{"compound": "SnGeS2", "space_group": "Pmc2_1, No. 26", "method": "rev-vdW-DF2", "atomic volume [Å³/atom]": 22.7}
{"compound": "β-zirconium monosilicide", "system": "neutral H interstitial (H_i), 24-atom cell, Si-rich", "method": "revPBE", "remark": "doubtful: it includes the strain energy of another functional's geometry", "defect formation energy [eV]": 0.24}
{"compound": "Zn2STe", "space_group": "P3m1, No. 156", "system": "(11-20) surface plane, 8.1 Å film", "method": "PBEsol", "surface energy γ [J/m²]": 0.21}
{"compound": "Cu2HfP2", "space_group": "P-3m1, No. 164", "system": "Te at the P position (Te_P), 1 in 12", "method": "PBE", "remark": "doubtful: it includes the strain energy of another functional's geometry", "energy of substitution [eV]": 1.53}
{"compound": "δ-gallium monoselenide", "space_group": "P6_3mc, No. 186", "method": "PBEsol+D3(BJ)", "theoretical Eg (direct) [eV]": 0.842, "measured": "GaSe (P63mc): band gap = 2.3 eV (film, 3 layers, 77 K, scanning tunnelling spectroscopy)"}
{"compound": "nickel", "method": "PBEsol", "DOS near EF (about ±0.2 eV) [states/eV per atom]": 1.659, "average Fermi velocity [10⁵ m/s]": 2.849, "DOS spin polarization near EF [%]": -79.51, "maximum site-projected spin moment [μB]": 0.604, "measured": "ordered moment = 0.6 μB (for Ni, reduced to saturation at 0 K)"}
{"compound": "MgZnO2", "space_group": "R-3m, No. 166", "system": "(11-20) surface plane, 6.0 Å film", "method": "PBEsol", "surface energy γ [J/m²]": 1.85}
{"compound": "BaSrZr2O6", "space_group": "Imm2, No. 44", "method": "LDA", "electron effective mass [m_e]": 0.63}
{"compound": "SnSb", "system": "(100) film, about 15 Å thick", "method": "PBE", "remark": "doubtful", "DOS near EF (about ±0.2 eV) [states/eV per atom]": 0.434}
{"compound": "Hg2Zn3SeTe4", "space_group": "Imm2, No. 44", "system": "(010) surface plane, 8.7 Å film", "method": "LDA", "surface energy γ [J/m²]": 0.34}
{"compound": "diiron silicide", "space_group": "P-3m1, No. 164", "system": "(10-10) surface plane, 13.5 Å film", "method": "PBEsol", "surface energy γ [J/m²]": 2.59}
{"compound": "TiTaSi2", "space_group": "P-6m2, No. 187", "system": "Zr at the Ti position (Zr_Ti), 25% Zr", "method": "LDA", "DOS near EF (about ±0.4 eV) [states/eV per atom]": 0.524}
{"compound": "NiCuAl", "space_group": "P3m1", "system": "(11-20) surface, 5.4 Å film", "method": "PBE", "work function [eV]": 4.24}
{"compound": "YScInN3", "space_group": "I4mm", "method": "PBE", "remark": "doubtful", "static dielectric constant ε0": 121.5}
{"compound": "kalsilite KAlSiO4", "space_group": "P31c, No. 159", "method": "PBE0", "theoretical largest eigenvalue gap in the neighborhood of the Fermi level [eV]": 7.104, "theoretical E_LUMO − E_HOMO [eV]": 7.104}
{"compound": "Fe2Ni3", "space_group": "R-3m", "system": "(10-11) surface, 8.5 Å film", "method": "MACE-MPA-0 (machine-learned potential)", "surface energy γ [J/m²]": 2.47}
{"compound": "ScInN2", "space_group": "C2/m, No. 12", "system": "(010) surface plane, 6.5 Å film", "method": "r²SCAN", "theoretical bandgap energy [eV]": 0.56}
{"compound": "Al7InN8", "space_group": "P3m1, No. 156", "method": "PBE+D3(BJ)", "remark": "doubtful: it includes the strain energy of another functional's geometry", "mixing enthalpy with respect to P63mc InN and P63mc AlN [meV per atom]": 37.08}
{"compound": "ZnWO4", "space_group": "P2/c", "system": "V substituting for W, 1 in 4", "method": "PBE", "total magnetization of the cell [μB]": 0.999, "maximum site-projected spin moment [μB]": 0.119}
{"compound": "SrZrIn6", "space_group": "P4/mmm, No. 123", "method": "rVV10", "DOS near EF (about ±0.4 eV) [states/eV per atom]": 0.507}
{"compound": "CsHClF", "space_group": "Ima2, No. 46", "system": "(010) surface plane, 10.3 Å film", "method": "LDA", "remark": "doubtful: it includes the strain energy of another functional's geometry", "surface energy γ [J/m²]": 0.20}
{"compound": "Cu3Sn", "space_group": "P6_3/mmc, No. 194", "method": "PBE+D3(BJ)", "remark": "doubtful: it includes the strain energy of another functional's geometry", "formation enthalpy [eV atom⁻¹]": -0.02, "measured": "Cu3Sn (ε): formation enthalpy = -31 kJ/mol (298 K)"}
{"compound": "GaAlN2", "space_group": "P3m1, No. 156", "system": "(11-20) surface plane, 4.8 Å film", "method": "LDA", "CBM depth below vacuum [eV]": 4.28}
{"compound": "NbWMoSi6", "space_group": "I4mm", "system": "neutral Nb vacancy, 36-atom cell", "method": "PBE", "mean outward relaxation of the nearest neighbours around the defect [angstrom]": -0.047, "maximum host-atom displacement [angstrom]": 0.077}
{"compound": "bcc vanadium metal", "system": "(110) surface plane, 10.6 Å film", "method": "PBEsol", "remark": "doubtful: it includes the strain energy of another functional's geometry", "surface energy γ [J/m²]": 2.61, "measured": "V (bcc, Im-3m): mean surface energy = 2.5 J/m²"}
{"compound": "AgCu2Sn", "space_group": "P-6m2", "system": "Cd substituting for Sn, 1 in 8", "method": "PET-OMat-S (machine-learned potential)", "energy of substitution [eV]": 0.35}
{"compound": "WMoTe4", "space_group": "Pm, No. 6", "system": "nanosheet, 1 layer", "method": "optB88-vdW", "remark": "doubtful: it includes the strain energy of another functional's geometry", "formation enthalpy [eV atom⁻¹]": 0.01}
{"compound": "MoTe2", "space_group": "P21/m", "system": "Bi substituting for Te (site 2 of 4), 6.25% Bi", "method": "LDA", "DOS near EF (about ±0.4 eV) [states/eV per atom]": 0.390}
{"compound": "Al7P6As", "space_group": "Cm, No. 8", "system": "neutral Al monovacancy (V_Al) (site 4 of 7), 42-atom cell", "method": "HSE06", "theoretical largest eigenvalue gap in the neighborhood of the Fermi level [eV]": 1.028, "theoretical E_LUMO − E_HOMO [eV]": 0.461, "maximum site-projected spin moment [μB]": 0.274}
{"compound": "InGa3P2Sb2", "space_group": "Fmm2, No. 42", "method": "PBE+D3(BJ)", "theoretical bandgap energy [eV]": 0.00}
{"compound": "ferroelectric lithium metaniobate", "system": "(11-20) surface plane, 5.2 Å film", "method": "PBEsol", "CBM depth below vacuum [eV]": 3.50, "measured": "LiNbO3 (R3c): electron affinity = 1.5 eV"}
{"compound": "SrLa", "space_group": "P-6m2, No. 187", "method": "PBEsol", "atomic volume [Å³/atom]": 41.4}